When Hf2TaGe2 in No. 127 is calculated with HSE06 hybrid DFT, the density of states N(E) averaged over approximately E_F ± 0.2 eV is 0.289 states/eV per atom.
We ran DD-r2SCANH on BaBe2CdB2O6F2 in No. 147 and found that its calculated band gap is 8.08 eV.
We ran r2SCAN meta-GGA on Ga2Al3N5 in C2/m (remark: doubtful) and found that its harmonic mean of the directional hole effective masses is 0.703 mₑ.
We ran PBE0-1/3 on Ti2RuNiBi2 in No. 122 ((001)-plane biaxial strain: +1.6%) and found that its calculated band gap is 1.56 eV.
We ran GGA-PBEsol on Cs4KCuO2S in No. 123 (remark: doubtful) and found that its one-third of the trace of the high-frequency dielectric tensor is 3.571 and its n_avg (long-wavelength limit, mean over directions) is 1.890.
When CoIn2SiO6 in No. 146 (keeping the CoIn2GeO6 lattice) is calculated with HSE06 hybrid DFT, the largest on-site spin moment is 2.730 μ_B.
We ran DFT-LDA on RbMnS2 in I-4m2 (remark: not the ground state; doubtful; without LO-TO splitting) and found that its highest-frequency Γ mode without LO–TO splitting is 464 cm⁻¹.
We ran GGA-PBEsol on Co2Cu2Ni3 in No. 8 and found that its net magnetic moment μ is 0.71 Bohr magnetons per atom.
We ran MS-PBEl on CuMg3O4 in No. 166 and found that its net magnetic moment μ is 0.12 Bohr magnetons per atom.
We ran r2SCAN meta-GGA on Li2Sn3PbTe6 in No. 12 and found that its mean atomic volume is 29.9 Å³/atom.
When K3SbO4 in No. 218 ((001)-plane biaxial strain: -1.5%) is calculated with HSE06 hybrid DFT, the mean atomic volume is 20.5 Å³/atom.
We ran PET-OMAD-S (machine-learned potential) on AlGaO3 in No. 15 ((001)-plane biaxial strain: -1.6%) and found that its mean atomic volume is 9.7 Å³/atom.
We ran rev-vdW-DF2 on C5FeO5 in C2/c (at 4.5 GPa) and found that its mean atomic volume is 12.4 Å³/atom. In the lab, C5FeO5 (C2/c) at ambient pressure shows a volume of 16.01 Å³/atom (diffraction).
When Pu in I4/mmm is calculated with AM05, the density of states N(E) averaged over approximately E_F ± 0.4 eV is 2.931 states/eV per atom and the largest on-site spin moment is 3.968 μ_B.
When 1T-VS2 in No. 164 ((10-10)-plane biaxial strain: -1.5%) is calculated with SCAN+rVV10, the calculated band gap is 0.00 eV.
When Hf3GaC in No. 221 is calculated with DFT-LDA, the lowest zone-centre optic mode frequency (negative when imaginary) is 113.3 cm⁻¹.
When Fe5Zn in No. 65 is calculated with DFT-LDA, the net magnetic moment μ is 1.74 Bohr magnetons per atom.
We ran PET-OMAD-S (machine-learned potential) on B4P2AsSb in No. 156 and found that its heat of formation is -0.03 eV atom⁻¹.
When La5As4P in No. 139 is calculated with GGA-PBEsol, the mean atomic volume is 28.2 Å³/atom.
When Cs2SnPbSe6 in No. 1 is calculated with HSE06 hybrid DFT (remark: doubtful: it relaxed to a cell whose proportions differ from the given one's by over 8%), the calculated minimum direct energy gap is 1.485 eV and the harmonic mean of the directional hole effective masses is 1.913 mₑ.
We ran evGW0@r2SCAN on K2CdSnCl6 in No. 146 (keeping the K2CdSnBr6 lattice) and found that its calculated band gap is 4.66 eV.
We ran SevenNet-l3i5 (machine-learned potential) on PtTi4Al5 in P4/m (+2.4% uniaxial strain along [001], other dimensions held) (remark: doubtful: it relaxed to a cell whose proportions differ from the given one's by over 8%) and found that its strain energy is 4.783 meV per atom and its uniaxial stress (tension positive) is 3.776 GPa.
When tetragonal PbTiO3 is calculated with r2SCAN+SOC, the harmonic mean of the directional hole effective masses is 0.542 mₑ.
We ran GGA-PBEsol on HMnOI in No. 26 and found that its net magnetic moment μ is 0.00 Bohr magnetons per atom.